At the WC level, cubic ordered Zn0.25Cd0.75O in P-43m shows a volume of 15.0 Å^3/atom.
According to MACE-MPA-0 (machine-learned potential), orthorhombic CoFe in Imma has a volume of 11.6 Å^3/atom. As measured, CoFe (Pm-3m) has a volume of 11.66 Å³/atom (diffraction).
According to PBEsol, tetragonal CGe2Si3 in I-4m2 has a volume of 17.1 Å^3/atom.
At the r²SCAN level, Ag4Br3Cl in Pm-3m shows a volume of 23.5 Å^3/atom.
According to r2SCAN+rVV10, cubic niobium-three-tin has a volume of 18.8 Å^3/atom. When it is measured, the volume is 18.42 Å³/atom (diffraction).
At the rVV10 level, trigonal GeSbScSnTe5 in P3m1 shows a volume of 31.7 Å^3/atom.
At the MACE-MPA-0 (machine-learned potential) level, trigonal HgSe (mercury(II) selenide) in P3_221 shows a volume of 29.2 Å^3/atom. As measured, HgSe (F-43m) has a volume of 28.15 Å³/atom (diffraction).
According to LDA, rhombohedral Bi2GeTe4 in R-3m has a volume of 30.7 Å^3/atom. In the lab, it shows a volume of 29.61 Å³/atom (diffraction).
According to PBEsol, monoclinic ordered Sc1.5Al0.5BN3 in Cm has a volume of 11.6 Å^3/atom.
At the r²SCAN level, Th4O4SeS3 in I4mm shows a volume of 18.2 Å^3/atom.
According to PBEsol, trigonal ordered SrAl0.75Ga0.25SiH in P3m1 has a volume of 18.3 Å^3/atom.
At the LDA level, trigonal C2Hf3N4W3 in P321 shows a volume of 10.7 Å^3/atom.